DFT results

formula	space group	case	theory	remark	result	observed
Fe4CoGa	P4/mmm	(101) surface, 10.8 Å film	HSE06	-	work function 3.91 eV	-
Au-Cu-Zn compound Au3Cu2Zn3	P-62m	Au-site Ga, 1/9 substitution	rev-vdW-DF2	-	N(E) within ~0.4 eV of EF 0.280 states/eV per atom	-
MoSi3C4	Cm	-	HSE06	-	calculated Eg 0.00 eV	-
Zr2Ge	I4/mcm	-	r²SCAN	-	formation enthalpy -0.81 eV/atom	-
Mo3VTe8	P-6m2	Se substituting for Te (site 3 of 4), 1 in 24	LDA	doubtful: it includes the strain energy of another functional's geometry	substitutional energy -0.59 eV	-
LaOH (110)	F-43m	7.9 Å thick	r2SCAN+rVV10	-	surface formation energy 0.96 J/m^2	-
Mg2CdHgSe4	Cm	-	PBEsol	-	calculated Eg 0.52 eV	-
Ru2CoNi	P-6m2	(11-20) surface, 6.5 Å film	HSE06	-	net spin moment 1.57 μ_B/atom	-
InGa4AsP4	C2	-	r²SCAN	-	volume 21.7 A^3/atom	-
Rh2In3	-	(0001) film, about 11 Å thick, with Ga for the outermost In	PBEsol	-	calculated Eg 0.00 eV	-
Sc-Zr-In compound ScZr4In5	P4/mmm	(101) surface, 9.3 Å thick	vdW-DF3-opt2	-	N(E) within ~0.2 eV of EF 0.921 states/eV per atom	-
BiY4As2Se	P2/m	neutral Bi self-interstitial, cell size N_atoms = 32	HSE06	-	N(E) within ~0.4 eV of EF 0.222 states/eV per atom	-
rubidium calcium bromide (Rb2CaBr4)	C2/m	(100) surface, 12.2 Å thick	r2SCAN+rVV10+SOC	-	EA 1.37 eV	-
AlCo3WTi2Ge2	Pm	-	PET-OMat-S (machine-learned potential)	doubtful: the cell and its end members may not have kept one structure	mixing enthalpy with respect to Amm2 Ti2WCo3Ge3 and Amm2 Ti2WCo3Al3 17.18 meV atom⁻¹	-
calcium cadmium arsenide (Ca2CdAs2)	Cmc2_1	neutral vacancy on the As sublattice (6-fold site), cell size N_atoms = 30	rev-vdW-DF2	-	calculated largest energy gap near the Fermi level 0.715 eV; calculated highest occupied to lowest unoccupied eigenvalue gap 0.000 eV	undoped Ca2CdAs2 (Cmc21): band gap = 1.0 eV (UV/vis absorption)
Mg-Sc-Rh-Zn compound MgScRhZn	F-43m	Rh-site Cu, 1/8 substitution	LDA	-	N(E) within ~0.4 eV of EF 0.592 states/eV per atom	-
calcium titanium nitride (CaTi2N3)	Immm	-	PBEsol	-	formation enthalpy -1.67 eV/atom	-
Au-Zn compound AuZn5	P-62m	-	r²SCAN	-	unit-cell edge length a 4.790 Å; unit-cell edge length c 4.380 Å; crystal density 9.994 g/cm^3; mean nearest-neighbour distance 2.705 Å; minimum atomic pair distance r_min 2.699 Å	-
Pb5STe4 (11-20)	R-3m	9.0 Å thick	PBEsol	-	surface formation energy 0.32 J/m^2	-
Ir-Cu compound IrCu8	I4/mmm	(110) surface, 10.8 Å thick	PBEsol	-	surface formation energy 1.80 J/m^2	-
Ti8Pb3SiN4	R-3m	-	PBEsol	-	single-crystal elastic constant C33 246.3 GPa; single-crystal elastic constant C44 40.55 GPa; largest normal-mode wavenumber at the simulation cell's Brillouin-zone center 623.1 1/cm; mixing enthalpy with respect to R-3m Ti2PbN and R-3m Ti2SiN 33.28 meV atom⁻¹; ν_VRH 0.310; polycrystalline longitudinal sound velocity 5.347 km s⁻¹	-
palladium copper arsenide (Pd4Cu3As)	I4/mmm	-	PBEsol	-	N(E) within ~0.4 eV of EF 0.429 states/eV per atom	-
gold copper germanide (Au3Cu2Ge)	P4/mmm	(110) surface, 6.6 Å thick	HSE12+SOC	-	calculated Eg 0.00 eV	-
scandium aluminum silicide (Sc2Al3Si2)	C2/m	-	r²SCAN	-	average distance from Si to its 9 nearest neighbors 2.687 Å	-